Simulation summary

Formula & Symmetry & Case & Method & Remark & Result & experiment \\
\hline
B2 RuAl & Pm-3m & - & revPBE & - & density of states within about 0.2 eV of the Fermi energy 0.836 states/eV per atom; average Fermi velocity 5.324 10⁵ m/s & - \\
gamma''-NbNi3 & I4/mmm & - & PBEsol & - & calculated band gap E$_g$ 0.00 eV & - \\
MnFePtNi & P3m1 & - & MACE-MPA-0 (machine-learned potential) & - & softest optical mode frequency at q = 0 (negative if unstable) 64.76 cm-1 & - \\
ordered NiGe$_{0.25}$Si$_{0.75}$ & Amm2 & (001) biaxial strain, ε = -0.75% & PBEsol & - & cell volume per atom 11.6 Å³/atom & - \\
ZrSiO$_4$ & F$\bar{4}$3m & - & r2SCAN & - & cell volume per atom 23.3 Å³/atom & ZrSiO4 (I41/amd): volume = 10.94 Å³/atom (diffraction) \\
spinel Sn$_3$N$_4$ & Fd$\bar{3}$m & - & PBE & - & calculated band gap E$_g$ 0.52 eV & band gap = 1.55 eV (γ, spinel) \\
anatase TiO$_2$ & I4$_1$/amd & ε$_{biax}$ = +1% in the (110) plane, all other strains zero & PBEsol & - & mean NN distance 1.942 Å; shortest O–X distance (X in the first shell) 1.942 Å; largest O–ligand distance in the first coordination shell 1.993 Å & - \\
CdTe5 & Pmna & +1% uniaxial strain along [010] & revPBE+D3(BJ) & - & density of states within about 0.4 eV of the Fermi energy 0.510 states/eV per atom & - \\
vacancy-ordered double perovskite Rb$_2$SnCl$_6$ & - & - & PET-OMAD-S (machine-learned potential) & - & softest optical mode frequency at q = 0 (negative if unstable) 23.49 cm-1 & - \\
TeMoO6 & P4mm & - & PBEsol & doubtful & cell volume per atom 13.7 Å³/atom & - \\
ZrNbNi$_2$ & Pm & ε_[010] = -1.2%, uniaxial & LDA & - & density of states within about 0.2 eV of the Fermi energy 1.109 states/eV per atom; average Fermi velocity 1.937 10⁵ m/s & - \\
cubic K$_2$SiF$_6$ & Fm$\bar{3}$m & - & MACE-MPA-0 (machine-learned potential) & - & cell volume per atom 16.0 Å³/atom & volume = 14.99 Å³/atom (diffraction) \\
Mg$_3$SiGe$_2$N$_6$ & P31c & - & PET-OMat-S (machine-learned potential) & - & E$_f$ -0.58 eV per atom & - \\
IrCu3 & Cmmm & at 12 GPa & PBEsol & - & density of states within about 0.2 eV of the Fermi energy 0.523 states/eV per atom; average Fermi velocity 5.273 10⁵ m/s & - \\
Co$_3$NiSi$_8$ & I4/mmm & (001) biaxial strain, ε = +1.5% & PBEsol & - & a-axis length 5.418 Å; unit-cell edge length c 10.48 Å; mass density 4.970 g/cm³; mean NN distance 2.314 Å; shortest Co–X distance (X in the first shell) 2.311 Å; largest Co–ligand distance in the first coordination shell 2.315 Å & - \\
Li$_2$CS$_3$ & C2/m & - & PBE & - & cell volume per atom 19.6 Å³/atom & - \\
SrMgO$_2$ & Pnma & - & PBE & - & compression modulus 66 GPa & - \\
TlGaSeTe & R3m & - & PET-OMat-S (machine-learned potential) & doubtful: it includes the strain energy of another functional's geometry & E$_f$ -0.22 eV per atom & - \\
MnCoNi$_6$ & P4/mmm & - & PBE & - & magnetization M 1.12 Bohr magnetons per atom & - \\
KYZr$_2$O$_6$ & Amm2 & - & LDA & doubtful: it includes the strain energy of another functional's geometry & E$_f$ -3.58 eV per atom & - \\
Cs2Cr2P2O7 & Imm2 & - & r2SCAN & - & magnetization M 0.46 Bohr magnetons per atom & - \\
Bi2RuFeO6 & R3 & +3% biaxial strain in the (0001) plane, other dimensions held & MACE-MPA-0 (machine-learned potential) & - & mean in-plane stress σ$_∥$ (positive = tensile) 5.233 GPa & - \\
ordered CsBr$_{0.5}$Cl$_{0.5}$ & P4/mmm & - & PBE0@PBE & - & calculated band gap E$_g$ 6.82 eV & - \\
Li$_3$AuH$_4$O$_4$ & Cm & - & PBEsol & - & orientationally averaged effective hole mass (harmonic average) 0.461 mₑ & - \\
TaV$_2$WSi$_4$ & Pmmm & under an applied pressure of 4 GPa & PBEsol & - & cell volume per atom 13.5 Å³/atom & - \\
Ag$_5$In$_3$Sb$_4$ & Pmm2 & +3.6% shear deformation between [001] and [010] & PBEsol & - & mean NN distance 2.929 Å; shortest Sb–X distance (X in the first shell) 2.898 Å; largest Sb–ligand distance in the first coordination shell 3.443 Å & - \\
CoIrGeSi & Pmn2$_1$ & - & PBEsol & - & E$_f$ -0.47 eV per atom & - \\
CLYC (Cs$_2$LiYCl$_6$) & - & - & PBEsol & without LO-TO splitting & maximum zone-center phonon frequency (no LO-TO splitting) 281 cm-1 & - \\
MnFeBr$_4$ & - & nanosheet, +1% in-plane uniaxial strain perpendicular to the shortest lattice vector & PBE & - & calculated band gap E$_g$ 0.00 eV & - \\
La$_5$Bi$_3$ & P6$_3$/mcm & - & r2SCAN & - & cell volume per atom 34.5 Å³/atom & - \\
K$_2$TaNbO$_6$ & Fm$\bar{3}$m & - & HSE06@PBE & - & calculated band gap E$_g$ 3.68 eV & KTa0.5Nb0.5O3 (alloy): band gap = 3.6 eV \\
ordered Zr$_{0.5}$Ti$_{0.5}$O$_2$ & Pmma & (001) biaxial strain, ε = -4.5% & PBE & - & cell volume per atom 12.7 Å³/atom & - \\